Simulation summary

crystal & symmetry & case & method & result & expt. \\
\hline
hawleyite (cadmium sulphide) & - & shear strain of +3% between the [110] and [001] directions & PBEsol & elastic strain energy 1.820 meV atom⁻¹; shearing stress (τ) 0.784 GPa & - \\
trigonal In$_{3}$GaPAs$_{3}$ & P3m1, trigonal & - & PET-OMat-S (machine-learned potential) & ΔE$_{f}$ -0.2 eV atom⁻¹ & - \\
tetragonal Sc$_{2}$TiGaC & P4/mmm, tetragonal & - & r2SCAN & minimum optical phonon frequency ω$_{min}$ at the Γ point (imaginary modes negative) 125.8 1/cm & - \\
tetragonal vanadium diselenide (VSe$_{2}$) & P4$_{2}$/mnm, tetragonal & - & PBEsol+DMFT & largest long-lived d-shell local moment in the paramagnetic state 0.547 Bohr magnetons; instantaneous d-shell moment (maximum over sites) 1.917 Bohr magnetons; quasiparticle mass enhancement 1.547 & - \\
tetragonal CoTi & P4/mmm, tetragonal & in the unit cell of CoMn & LDA & maximum atom-resolved spin moment 0.105 Bohr magnetons & - \\
tetragonal Sr$_{3}$AlIn$_{2}$ & P4/mmm, tetragonal & - & PET-OMat-S (machine-learned potential) & ΔE$_{f}$ -0.3 eV atom⁻¹ & - \\
Hf2Mo2CN2 & Imm2 & - & PBEsol & ΔE$_{f}$ -0.8 eV atom⁻¹ & - \\
monoclinic CoNi$_{3}$ & C2/m, monoclinic & - & EAM (force field) & cell volume per atom 11 Å³ per atom & - \\
AlB2-type magnesium diboride & P6/mmm, hexagonal & - & WC & density of states within about 0.2 eV of the Fermi energy 0.236 states/eV per atom; average electron speed at the Fermi level 8.356 10⁵ m/s & - \\
monoclinic Ag$_{3}$In$_{2}$GaO$_{6}$ & C2/m, monoclinic & - & r2SCAN & a-axis length 5.510 Å; unit cell dimension b 9.551 Å; length of lattice vector c 6.539 Å; crystal density 7.231 g/cc; average distance from each atom to its closest neighbor 2.056 Å; β (conventional cell) 106.4 degrees & - \\
Zr2CO & R-3m & - & HSE06 & elastic constant C$_{13}$ 126.9 GPa; elastic constant C$_{33}$ 343.1 GPa; elastic constant C$_{44}$ 129.1 GPa; Poisson's ratio from the Hill-averaged bulk and shear moduli 0.255; longitudinal acoustic velocity (polycrystalline average) 7.375 km/s; shear sound speed (polycrystalline) 4.231 km/s & - \\
L12 VRh$_{3}$ & - & - & PBEsol & cell volume per atom 13 Å³ per atom & volume 13.66 Å³/atom (diffraction) \\